Crystal; Space group; Theory; Remark; Cell volume per atom [Å³ per atom]; expt.
FeAsCl; No. 31; GGA-PBEsol; -; 15.7; -
Al8AsPSb6; Amm2; r²SCAN; -; 27.4; -
ordered PbSn0.5Si0.5Cl6; No. 5; PBE+D3(BJ); -; 30.3; -
ReMoP2I2; No. 26; optB86b-vdW; -; 21.9; -
ordered Sn0.5Si0.25Ge0.25O2; No. 71; GGA-PBE; -; 10.8; -
CoNiAs2; No. 58; GGA-PBEsol; -; 13.7; -
ordered Hf0.5Zr0.25Ti0.25O2; No. 111; GGA-PBE; -; 10.9; -
ordered Mg3Sb0.5P0.5As; No. 42; PET-OMat-S (machine-learned potential); -; 24.9; -
hexagonal GaTe; P63/mmc; PBE+D3(BJ); -; 29.9; GaTe (C2/m): volume = 29.94 Å³/atom (diffraction)
ordered Sn0.5Ge0.5Si4C; No. 8; PET-OMat-S (machine-learned potential); -; 17.7; -
YIn2Cu3O6; No. 12; GGA-PBEsol; -; 14.2; -
Cd2SSe; R-3m; r²SCAN; -; 21.7; -
YInV2O8; No. 82; PET-MAD-S 1.6 (machine-learned potential); -; 11.4; -
InSnO3I; No. 47; SevenNet-0 (machine-learned potential); -; 17.8; -
HfVS4; No. 10; PBE+D3(BJ); -; 18.9; -
RuCoIrNiSi8; No. 10; GGA-PBE; -; 14.2; -
ordered Mg0.4Cd0.2Hg0.4S; No. 119; PBE+D3; -; 24.6; -
zincblende Si0.5Ge0.5; -; LDA; -; 21.2; -
Mn3Pd2Au; No. 65; MACE-MPA-0 (machine-learned potential); doubtful: it relaxed to a cell whose proportions differ from the given one's by over 8%; 15.6; -
MgHg2STe2; P3m1; r²SCAN; -; 31.5; -
Ag3PtAu2; No. 5; r²SCAN; -; 16.9; -
Fe2CoPd; No. 123; GGA-PBE; -; 12.7; -
MgCdHgO3; No. 8; SevenNet-0+D3(BJ) (machine-learned potential); -; 15.3; -
Mg2Hf2ZrTiO10; Cm; GGA-PBEsol; -; 12.7; -